First-principles data

[MACE-MPA-0 (machine-learned potential)] BaPbGe₂O₆ (P4/mmm, #123) (remark: without LO-TO splitting): highest optical phonon frequency at Γ = 530 1/cm
[SevenNet-0+D3(BJ) (machine-learned potential)] AgBF4 (Cmcm) (remark: without LO-TO splitting): highest optical phonon frequency at Γ = 1010 1/cm
[PET-MAD-S 1.6 (machine-learned potential)] YSc2InN4 (I4/mmm), +1.5% uniaxial strain along [100] (remark: without LO-TO splitting): highest optical phonon frequency at Γ = 542 1/cm
[MACE-MPA-0 (machine-learned potential)] NaGa₄ (I4/mmm, #139) (remark: without LO-TO splitting): highest optical phonon frequency at Γ = 218 1/cm
[PET-MAD-S 1.6 (machine-learned potential)] InScAl2O6 (P21/c) (remark: without LO-TO splitting): highest optical phonon frequency at Γ = 807 1/cm
[DFT (r2SCAN)] strontium digallide (P6/mmm, #191), under uniaxial strain of -4.5% in the [1-100] direction, other dimensions fixed (remark: without LO-TO splitting): highest optical phonon frequency at Γ = 255 1/cm
[DFT (PBEsol)] Al₂PAs (R3m, #160), +2.25% equibiaxial strain in (11-20) (remark: without LO-TO splitting): highest optical phonon frequency at Γ = 400 1/cm
[PET-OMat-S+D3(BJ) (machine-learned potential)] ScSbSTe2 (R3m) (remark: without LO-TO splitting): highest optical phonon frequency at Γ = 262 1/cm
[DFT (LDA)] hafnium orthosilicate (I-4m2, #119) (remark: without LO-TO splitting): highest optical phonon frequency at Γ = 822 1/cm [experimental value: HfSiO4 (I41/amd): highest zone-centre phonon 1018 cm⁻¹ (Raman spectroscopy)]
[MACE-MPA-0 (machine-learned potential)] Mg₂AsI (R3m, #160), uniaxially strained by -1.5% along [11-20] (remark: without LO-TO splitting): highest optical phonon frequency at Γ = 334 1/cm
[PET-OMat-S (machine-learned potential)] HfZr3C3N (R3m) (remark: without LO-TO splitting): highest optical phonon frequency at Γ = 662 1/cm
[r2SCAN+D3(BJ)] antifluorite dipotassium selenide, lattice fixed to that of K₂S (remark: without LO-TO splitting): highest optical phonon frequency at Γ = 159 1/cm
[r2SCAN+D3(BJ)] SbI3 (P63) (remark: without LO-TO splitting): highest optical phonon frequency at Γ = 176 1/cm [experimental value: SbI3 (R-3): highest zone-centre phonon 177 cm⁻¹ (powder, Au mode, dispersed in Nujol, infrared absorption)]
[DFT (PBEsol)] In₂Ga₂SbAs₃ (Pm, #6) (remark: without LO-TO splitting): highest optical phonon frequency at Γ = 254 1/cm
[SevenNet-0 (machine-learned potential)] Sc₂In₂GaN₅ (Imm2, #44) (remark: without LO-TO splitting): highest optical phonon frequency at Γ = 548 1/cm
[DFT (r2SCAN)] rutile-type iridium dioxide (remark: without LO-TO splitting): highest optical phonon frequency at Γ = 753 1/cm [experimental value: highest zone-centre phonon 752 cm⁻¹ (rutile, A1g, highest of Raman-active modes only, Raman scattering)]
[SevenNet-0 (machine-learned potential)] MgZnZr₄O₁₀ (Amm2, #38) (remark: without LO-TO splitting): highest optical phonon frequency at Γ = 673 1/cm
[MACE-MPA-0 (machine-learned potential)] fcc lanthanum(III) hydride, uniaxially strained by +1% along [110] (remark: without LO-TO splitting): highest optical phonon frequency at Γ = 961 1/cm
[PET-OMat-S (machine-learned potential)] Cd₂BiAsSe₆ (P31m, #157) (remark: without LO-TO splitting): highest optical phonon frequency at Γ = 252 1/cm
[PET-OMat-S (machine-learned potential)] CaMn2S3 (P-3m1) (remark: without LO-TO splitting): highest optical phonon frequency at Γ = 302 1/cm
[DFT (PBE)] RbYOTe (Pmm2), -2.25% biaxial strain in the (001) plane, other dimensions held (remark: without LO-TO splitting): highest optical phonon frequency at Γ = 395 1/cm
[PET-MAD-S 1.6 (machine-learned potential)] BiSbO4 (Cmmm) (remark: without LO-TO splitting): highest optical phonon frequency at Γ = 696 1/cm [experimental value: BiSbO4 (C2/c): highest zone-centre phonon 783 cm⁻¹ (powder, Raman)]
[PET-OMat-S (machine-learned potential)] Cr3RuAs4 (P2/m) (remark: without LO-TO splitting): highest optical phonon frequency at Γ = 271 1/cm
[r2SCAN+SOC] rock-salt scandium monoantimonide (Fm-3m, #225) (remark: without LO-TO splitting): highest optical phonon frequency at Γ = 209 1/cm